Computed values

According to AM05, hexagonal SnNaP [P6₃mc] (+3% biaxial strain in (101̄0), no Poisson relaxation) has a mean electron mass of 0.27 electron masses.

As measured, SnCdCu2Se4 (I-42m) has a volume of 24.26 Å³/atom (diffraction). At the PBE level, stannite SnCdCu₂Se₄ [I4̄2m] shows a volume of 25.4 Å³ per atom.

According to optB88-vdW, HfTa2Ge6 [C222] (-3% biaxial strain in the (100) plane, other dimensions held) has a calculated band gap of 0.00 eV.

According to PBEsol, an atomically thin sheet of GeSe (ε_xx = +3%, other strain components zero, x ∥ shortest lattice vector) has an energy relative to the unstrained cell of 5.799 meV/atom and a uniaxial stress, positive in tension of 1.629 N/m.

At the PBEsol level, rhombohedral InBP₂ [R3m] (+1.2% (0001) biaxial strain) shows a lattice constant a of 3.672 Å, a lattice constant c of 18.69 Å, a density of 4.280 g/cm³, a mean distance to the nearest neighbour of 2.125 Å, a shortest distance from P to its first shell of neighbours of 1.933 Å and a longest distance from P to its first shell of neighbours of 2.200 Å.

According to r²SCAN, Hf2SiN4 [Fd-3m] has a lattice constant a of 8.625 Å, a density of 9.133 g/cm³, a mean distance to the nearest neighbour of 1.928 Å, a shortest distance from Hf to its first shell of neighbours of 2.180 Å and a longest distance from Hf to its first shell of neighbours of 2.180 Å.

According to PBEsol, trigonal MoW₃S₄Se₄ [P3m1] (-2% (0001) biaxial strain) has a calculated band gap of 0.75 eV.

According to PBEsol, monoclinic ordered CdS₀.₅Te₀.₅ [Cm] (remark: doubtful: the gap is so narrow that the bands may be crossed or inverted) has a calculated band gap of 0.11 eV.

At the PBE level, trigonal ordered Cd₀.₅Hg₀.₅S [P3m1] ([0001] axis strained uniaxially by +1%) shows a volume of 26.8 Å³ per atom.

According to PBE, tetragonal ordered Zr₀.₇₅Ti₀.₂₅N [P4/mmm] (+1.5% (001) biaxial strain) has a density of states within about 0.2 eV of the Fermi level of 0.386 states/eV per atom, an energy relative to the unstrained cell of 8.731 meV/atom and a mean in-plane stress, positive in tension of 7.665 GPa.

According to AM05, W2PtAl5 [P4/mmm] has a density of states within about 0.2 eV of the Fermi level of 0.527 states/eV per atom.

According to HSE06@PBE, trigonal AlIn₂N₃ [P3m1] has a calculated band gap of 1.32 eV.

At the PBEsol level, orthorhombic PtCs₂H₃F₃ [Fmm2] shows a lowest optical phonon at the zone centre (negative if imaginary) of 50.96 cm⁻¹, a mean electronic relative permittivity of 2.630 and a long-wavelength refractive index (mean over directions) of 1.622.

According to PBEsol, hexagonal VTa₄N₅ [P6̄m2] (+0.8% (0001) biaxial strain) has a volume of 10.4 Å³ per atom.

According to PBE, tetragonal PbGe₄ [I4̄m2] (remark: doubtful) has a density of states within about 0.2 eV of the Fermi level of 0.131 states/eV per atom.

According to PBEsol, Si2SnGe [P31m] (-1% biaxial strain in the (0001) plane) has a lattice constant a of 6.960 Å, a lattice constant c of 6.724 Å, a density of 4.372 g/cm³, a mean distance to the nearest neighbour of 2.419 Å, a shortest distance from Ge to its first shell of neighbours of 2.363 Å and a longest distance from Ge to its first shell of neighbours of 2.644 Å.

At the PBE level, beta-Si₃N₄ (+1.5% (0001) biaxial strain) shows a strain normal to the (0001) plane of -0.542 %.

According to PBEsol, trigonal Cd₅MgS₆ [P31m] ([0001] axis strained uniaxially by +2%) has a calculated band gap of 1.34 eV.

At the PBE level, antiperovskite ZnCo₃C shows a volume of 10.4 Å³ per atom.

At the PBEsol level, tetragonal CoF₂ [P4₂/mnm] (-0.8% (001) biaxial strain) shows a net moment of 1.00 μB per atom.

At the r²SCAN level, hexagonal NbTi₉ [P6̄m2] (at p = 10 GPa) shows a lattice constant a of 2.857 Å, a lattice constant c of 22.94 Å, a density of 5.365 g/cm³ and a mean distance to the nearest neighbour of 2.801 Å.

Measurements on ZrSrO3 (Pnma) find a bulk modulus of 157 GPa (powder, quoted from McKnight et al. and Knight and Bull). According to PBEsol, cubic perovskite ZrSrO₃ has a bulk modulus of 165 GPa.

Experiment gives ZnTe (P63mc) a band gap of 2.3 eV (nanostructure, micro-photoluminescence of single nanowires at room temperature). According to HSE06, wurtzite ZnTe (at p = 4 GPa) has a calculated smallest direct gap of 2.571 eV.

Experimentally, unstrained NbSi2 (P6222) has a band gap of 0 eV (a metal, no gap). At the PBEsol level, C40 NbSi₂ [P6₄22] ([11̄00] axis strained uniaxially by -1.5%) shows a calculated band gap of 0.00 eV.